DFT results

Crystal & Symmetry & System & Functional & Remark & Result & experimental value \\
\hline
In5PAs2Sb2 (100) & Imm2 & 8.8 Å thin film & r2SCAN meta-GGA & - & computed Eg^dir 1.190 eV & - \\
CoMn2O6 & - & iron substituting for manganese (Fe_Mn) in a sheet, 25% Fe doping & DFT (PBEsol) & not the ground state & largest atomic spin magnetic moment 2.490 μB & - \\
Ga2MnMo3C2 & P3m1 & - & DFT (PBEsol) & - & mean atomic volume 12.4 Å3/atom & - \\
Ba2H3Br & P-3m1 & sulfur substituting for bromine (S_Br), 1/9 substitution & r²SCAN+D4 & doubtful: the k-mesh, or the interpolation on it, may be too coarse & computed largest spacing between adjacent energy levels near the Fermi level 2.547 eV & - \\
Ir3TiLa2Si4 & P-4m2 & neutral hydrogen interstitial (H_i), 30-atom simulation cell, with respect to the elemental phases & SOGGA & doubtful: it includes the strain energy of another functional's geometry & formation energy E_f -0.22 eV & - \\
V5Sn & Cmmm & - & PET-OMAD-S (machine-learned potential) & - & formation enthalpy -0.05 eV/atom & - \\
Bi2NiF8 & - & neutral bismuth vacancy (V_Bi) in a sheet, calculated in a cell of 33 atoms & DFT (PBEsol) & doubtful & VBM depth below vacuum 7.73 eV & - \\
GaB3N3P & P3m1 & (11-20) surface, 4.3 Å film & HSE06 hybrid DFT & - & mean nearest-neighbour distance 1.586 angstrom; height difference between the highest and lowest nuclei in the film 3.548 angstrom; shortest nearest-neighbor distance 1.411 angstrom & - \\
HgZn2SSe2 & Imm2 & I substituting for Se (next to 2 Hg and 2 Zn), 1 in 10 & HSE06 hybrid DFT & doubtful: it includes the strain energy of another functional's geometry & substitutional energy 1.50 eV & - \\
inverse Heusler AlCoFe2 (110) & - & 6.0 Å thin film & PBEsol+SOC & - & work function Φ 4.84 eV & - \\
CsAuTeSe2 & C2/c & (001) surface, 10.9 Å film & PBEsol+D3 & - & VBM depth below vacuum 4.79 eV & - \\
LiRbBr2 & Immm & - & DFT (PBEsol) & - & mean atomic volume 30.6 Å3/atom & LiRbBr2 (Cmcm): volume 31.56 Å³/atom (diffraction) \\
AlCu3 (11-20) & P3m1 & 4.0 Å thin film & r2SCAN meta-GGA & - & surface formation energy 1.60 J/m2 & - \\
W4Nb & C2/m & - & SCAN+rVV10 & - & DOS within ~0.2 eV of EF 0.383 states/eV per atom & - \\
Zn4HgTe5 & Imm2 & - & PET-OMAD-S+D3(BJ) (machine-learned potential) & - & mean atomic volume 28.1 Å3/atom & - \\
mu-phase Ni6Ta7 & - & tungsten substituting for tantalum (W_Ta) (15-fold site), 1/28 substitution & BEEF-vdW & doubtful: it includes the strain energy of another functional's geometry & substitutional energy 0.50 eV & - \\